At the r²SCAN level, the (100) surface of Tb16GaP15 in Im-3m shows a surface energy of 0.83 J/m².
At the G0W0 with spin-orbit coupling level, ordered GaSe₀.₅S₂.₅ in P1 shows a calculated electronic band gap of 2.23 eV.
According to r²SCAN, Gd3InO6 in R-3 has a modulus of rigidity (G) of 55 GPa and a Young's modulus E of 147 GPa.
According to r²SCAN, Al₆Os in Cmcm has a minimum site-exchange energy of two unlike atoms of 1.59 eV.
According to rev-vdW-DF2, Hf₃LiS₆ in P-3m1 has an elongation of the Wulff shape of 1, a particle flatness (Wulff model) of 4.3, a largest {hkl} Wulff area fraction of 66 %, a weighted surface energy of the Wulff shape of 0.38 J/m², a formation energy of a 5-nanometer particle of -1.545 eV per atom and a sphericity Ψ of the equilibrium particle shape of 0.66.
At the HSE06 level, η-Fe₂Ti₄O shows a volume of 13.3 Å³ per atom. Experiment gives Fe2Ti4O (Fd-3m) a volume of 12.82 Å³/atom (diffraction).
At the PBEsol level, a (-211)-oriented Al₂Pd₁₃ surface in P-1 shows a surface energy of 1.67 J/m².
At the r²SCAN level, NiRe in Pm-3m shows a r.m.s. velocity on the Fermi surface of 4.05 10⁵ m/s, an a-axis plasma frequency of 7.08 eV, a b-axis plasma frequency of 7.08 eV and a c-axis plasma energy ħω_p of 7.08 eV.
At the r²SCAN level, a (100)-oriented Ru₂MgLa₂ surface in P4/mbm shows a surface energy of 0.79 J/m².
At the r²SCAN level, Nb₂MnBa₃O₉ in P-3m1 shows an elongation of the Wulff shape of 1, a particle flatness (Wulff model) of 1.18, a largest {hkl} Wulff area fraction of 50 %, a weighted surface energy of the Wulff shape of 0.97 J/m², a formation energy of a 5-nanometer particle of -2.963 eV per atom and a sphericity Ψ of the equilibrium particle shape of 0.937.
According to r²SCAN, cubic Co₃Se₄ has a volume of 17.8 Å³ per atom. When Co3Se4 (C2/m) is measured, the volume is 16.29 Å³/atom (diffraction).
According to HISS, ZnCu₂SiSeS₃ in Cm has a calculated bandgap energy Eg from HISS of 2.81 eV and a calculated smallest vertical gap relative to the band gap Eg, both from HISS of 0.00 eV.
According to r2SCAN+rVV10, a (110)-oriented ordered InAs₀.₅P₀.₅ surface in I-42d has an IP of 5.27 eV.
According to r²SCAN, Tc₂TaTi in Fm-3m has a formation energy per atom of -0.59 eV per atom.
At the r²SCAN level, Cu₂LaO₄ in C2/c shows a formation energy per atom of -1.85 eV per atom.
According to HSE06, SbTe₂ in C2/m has a calculated electronic band gap of 0.43 eV.
According to r2SCAN+rVV10, SnK₂Te₃ in P-1 has a bulk elastic modulus of 14 GPa.
At the HSE06 level, GaZnAgSe₃ in Cm shows a formation energy per atom of -0.66 eV per atom.
At the HSE06 level, V₈RuIn₇O₃₂ in C2/m shows a crystal density of 4.70 g/cm3 and a formation energy with respect to competing phases of 8 meV per atom.
At the r²SCAN level, a (120)-oriented AlGa₇Ag₈O₁₆ surface in P1 shows a surface energy of 1.05 J/m².
At the the study of a defect (r2SCAN+rVV10, against HSE06's band edges) level, N_{Se} in ordered Hg₀.₂₅Zn₀.₇₅Se in Pmn2₁ shows a defect formation energy at mid-gap under the most favorable growth conditions of 2.94 eV.
According to r²SCAN, antifluorite Rb2O in Fm-3m has a crystal density of 4.03 g/cm3, a formation energy with respect to competing phases of -129 meV per atom and a cohesive energy per atom of 2.50 eV per atom. As measured, it has a density of 4 g/cm³ (cubic, 298 K) and a cohesive energy of 177.8 kcal/mol, or 2.57 eV per atom (atomization energy per formula unit).
According to r²SCAN, Li5Ti3O8 in C2 has a formation energy per atom of -2.86 eV per atom.
At the r2SCAN+rVV10 level, Sc₄P₃Te in R-3m shows a modulus of rigidity (G) of 66 GPa and a Young's modulus E of 160 GPa.
At the HSE06 level, Co₂Mg₃O₇ in P2/c shows a calculated smallest direct band-gap energy Eg,dir of 1.56 eV.
According to RPBE, the (110) surface of BaRh2Si2 in P21/c has a RPBE adsorption energy of N of -0.03 eV.
At the r²SCAN level, a (11-20)-oriented In₂Cu₃ surface in P-3m1 shows a CO adsorption energy using the regularized-restored SCAN (r²SCAN) functional of -1.06 eV.
According to r²SCAN, Cs2SnTe5 in I4/mcm has a bulk elastic modulus of 16 GPa.
At the r2SCAN+rVV10 level, ordered Ba₀.₅Ca₀.₅I₂ in P2/c shows a net magnetic moment μ of 0.00 μB per atom.
At the HSEsol level, Al₃₂GeSi₁₅Te₁₆ in P-4 shows a net magnetic moment μ of 0.00 μB per atom.
According to r2SCAN+rVV10, a (11-20)-oriented CoBa₄O₆ surface in R-3c (ISPIN = 1) has an electron work function of 2.63 eV.
According to HSE06, VCrO₄-III has a calculated smallest direct band-gap energy Eg,dir of 4.13 eV, a crystal density of 4.01 g/cm3 and a formation energy with respect to competing phases of 12 meV per atom.